First-principles data

A sheet of MoS2 was studied in HSE06, where its EA equals 4.2 eV.

Within PBEsol, Ta2O5 (tantala) in #65 (-1% axial strain in the [010] direction) (remark: without LO-TO splitting) is found to have an ω_max(Γ) of 863 cm-1.

Within rev-vdW-DF2, ReTa2NbTe8 in #156 is found to have a calculated E_gap of 0.0 eV.

Nb2Pb2O7 pyrochlore (-2.4% biaxial strain parallel to (001)) was studied in HSE06@PBE, where its calculated E_gap equals 2.4 eV.

Within PBEsol, AlCuPt in #216 (remark: without LO-TO splitting) is found to have an ω_max(Γ) of 269 cm-1.

A sheet of BN (+0.75% biaxial strain in its plane) was studied in HSE06, where its EA equals 1.0 eV.

Ca2GeO4 (calcium orthogermanate) in #14 (lattice parameters set to Ca2SiO4 values) was studied in PBEsol, where its calculated E_gap equals 4.1 eV.

Within PBEsol, InYN2 in #123 (lattice parameters set to YScN2 values) is found to have an elastic stiffness c44 of 113.1 GPa.

Within PBE0@PBE, ZnSiN2 in R3m is found to have a calculated E_gap of 2.7 eV.

Experimentally, BaTiO3 (Pm-3m) has a volume of 12.86 Å³/atom (diffraction). Within LDA, cubic BTO is found to have a volume per atom of 12 Å³/atom.

Ni2CoRuSi8 in #160 (+2.25% [1-100]/[0001] shear strain) was studied in GFN1-xTB (tight binding), where its strain-induced change in total energy equals 0.029 meV atom⁻¹ and its σ_shear equals 0.442 GPa.

As measured, unstrained Mn2LaGe2 (I4/mmm) has an ordered moment of 3 μB (for Mn, 2 K, neutron diffraction). Mn2LaGe2 in #139 (ε_biax = -4.5% in the (001) plane, all other strains zero) was studied in LDA, where its N(E) within ~0.2 eV of E_F equals 0.563 states/eV per atom, its degree of spin polarisation around E_F equals 17.78 %, its max. atomic spin moment m_s equals 1.619 Bohr magnetons, its strain-induced change in total energy equals 70.36 meV atom⁻¹ and its average in-plane stress (tensile positive) equals -16.37 GPa.

Within r²SCAN, TiWNb2O8 in #6 (-0.8% biaxial strain parallel to (001)) is found to have a volume per atom of 11 Å³/atom.

Within PBEsol, a 2D sheet of HfSSe is found to have an IP of 5.7 eV.

Within PBE, HfTaTi2O8 in P-4m2 is found to have a heat of formation of -3.0 eV atom⁻¹.

Within RPBE, AlCu2Pt in #65 is found to have a N(E) within ~0.2 eV of E_F of 0.381 states/eV per atom and an average Fermi velocity of 6.529 10⁵ m/s.